Computed values

Task: estimate the r2SCAN+rVV10 result for triclinic Pd2Sr13 (space group P-1, #2).
Answer: bulk modulus B 14 GPa

Task: estimate the r²SCAN result for hexagonal Zr2Sc4RbB10O2 (space group P-6m2, #187).
Answer: bulk modulus B 179 GPa

Q: What does r²SCAN give for tetragonal NaLiGeWN4 (space group I-4, #82)?
A: The bulk modulus B is 106 GPa.

Q: What does r²SCAN give for orthorhombic WAlBiO6 (space group Pna21, #33)?
A: The bulk modulus B is 136 GPa.

Task: estimate the r²SCAN result for trigonal AlMo6Ti2 (space group P-3m1, #164).
Answer: bulk modulus B 194 GPa

Experiment gives Na3ScF6 (P21/c) a bulk modulus of 46 GPa (single crystal, high-pressure single-crystal X-ray diffraction).
Task: estimate the r2SCAN+rVV10 result for Na3ScF6 (space group R-3).
Answer: bulk modulus B 47 GPa

Q: What does r²SCAN give for orthorhombic Be3Ge2SiAs6 (space group Fdd2, #43)?
A: The bulk modulus B is 79 GPa.

Q: What does r2SCAN+rVV10 give for rhombohedral ordered IrAsTe0.375Se0.625 (space group R3, #146)?
A: The bulk modulus B is 166 GPa.

Q: What does r²SCAN give for Pb2GeO6 (space group Pbcn)?
A: The bulk modulus B is 160 GPa.

Q: What does r²SCAN give for NiPb (space group P4/nmm)?
A: The bulk modulus B is 41 GPa.

Q: What does r²SCAN give for tetragonal Al7Re8Si9 (space group P4mm, #99)?
A: The bulk modulus B is 227 GPa.

Task: estimate the r²SCAN result for triclinic ordered Zn2Ga0.5Al2.5Se6 (space group P1, #1).
Answer: bulk modulus B 36 GPa